AlBN2 (P3m1, trigonal) (uniaxial strain ∥ [1-100]: -0.75%) was studied in PBE+D4 (remark: doubtful), where its electron band mass equals 0.50 m_e.

rock-salt LaS (Fm-3m) (-1.6% biaxial strain in the (001) plane) was studied in PBEsol, where its volume per atom equals 23.8 Å³ per atom. When unstrained LaS (Fm-3m) is measured, the volume is 25.08 Å³/atom (diffraction).

Within PET-OMat-S (machine-learned potential), ZnLi2Ge (F-43m, cubic) is found to have a bulk modulus B0 of 50 GPa.

Within r²SCAN, fluorite-type Al2Au (biaxial ε∥ = +1.6%, (110) plane) is found to have an intrinsic resistivity at 300 K of 6.4 μΩ·cm. As measured, unstrained Al2Au (Fm-3m) has a resistivity of 8 μΩ cm.

Within PBEsol, IrScSi3 (I4mm, tetragonal) (remark: without LO-TO splitting) is found to have a top zone-centre optical mode of 460 cm⁻¹.

Within r²SCAN, Nb2TiZrN4 (I-4m2, tetragonal) is found to have an enthalpy of formation of -1.51 eV per atom.

Within PET-OMAD-S (machine-learned potential), Lu (P63/mmc, hexagonal) (+2% strain along [0001], no Poisson relaxation) (remark: without LO-TO splitting) is found to have a top zone-centre optical mode of 104 cm⁻¹.

Within PBE, Hg3STe2 (I-4m2, tetragonal) is found to have a volume per atom of 33.3 Å³ per atom.

Within HSE06, NaCl-type CsF is found to have a calculated direct band gap of 7.499 eV.

Within MEAM (force field), hcp Li (P63/mmc, hexagonal) (uniaxial strain ∥ [0001]: +1.5%) is found to have a volume per atom of 21.5 Å³ per atom. Experimentally, unstrained Li (P63/mmc) has a volume of 21.34 Å³/atom (78 K, diffraction).

PtS (P42/mmc, tetragonal) was studied in LDA, where its enthalpy of formation equals -0.53 eV per atom. When it is measured, the formation enthalpy is -82.43 kJ/mol (cooperite, 298.15 K).

ZnCdBeTe3 (P3m1, trigonal) was studied in PBEsol, where its lowest q = 0 optical phonon frequency ν_opt (minus sign if imaginary) equals 30.85 cm⁻¹.